Computed values

- LiAgTa2O6 (R3): DFT-PBE cell volume per atom 11.8 Å^3/atom
- La2NiSiO6 (P4/mmm, #123): SevenNet-0 (machine-learned potential) cell volume per atom 11.3 Å^3/atom
- Al3BSb2As2 (Pmm2, #25): DFT-PBEsol cell volume per atom 23.3 Å^3/atom
- Sr2HgP2 (Ibam, #72): DFT-PBE cell volume per atom 28.0 Å^3/atom
- MnAu (Pm-3m, #221): vdW-DF cell volume per atom 17.5 Å^3/atom
- orthorhombic tridymite (silica) (C2221, #20): rigid-ion Morse (force field) cell volume per atom 15.2 Å^3/atom [observed: volume 15.08 Å³/atom (diffraction)]
- Tl (P63/mmc): DFT-PBE cell volume per atom 31.2 Å^3/atom [observed: volume 28.57 Å³/atom (297 K, diffraction)]
- B2 TiNi (Pm-3m): SevenNet-l3i5 (machine-learned potential) cell volume per atom 13.5 Å^3/atom [observed: TiNi (P21/m): volume 13.68 Å³/atom (diffraction)]
- CuTlO2 (R-3m, #166): DFT-r2SCAN cell volume per atom 15.3 Å^3/atom
- TaCu (C2/m): DFT-PBE cell volume per atom 15.5 Å^3/atom
- iridium, at 5 GPa: DFT-PBE cell volume per atom 14.2 Å^3/atom [observed: Ir (Fm-3m) at ambient pressure: volume 14.15 Å³/atom (diffraction)]
- ZrTa2C3 (P-3m1, #164), +1.2% biaxial strain in the (0001) plane: PET-OMat-S (machine-learned potential) cell volume per atom 12.0 Å^3/atom
- GaBNSb (Pmn21): MS2 cell volume per atom 14.6 Å^3/atom
- Mg2SSe (P-4m2): SevenNet-l3i5 (machine-learned potential) cell volume per atom 25.0 Å^3/atom
- AlB3N2As2 (Pmm2, #25): rev-vdW-DF2 cell volume per atom 13.6 Å^3/atom
- Mo2S3Se (Pmm2), +3.6% biaxial strain in the (010) plane: PET-OMat-S+D3(BJ) (machine-learned potential) cell volume per atom 19.0 Å^3/atom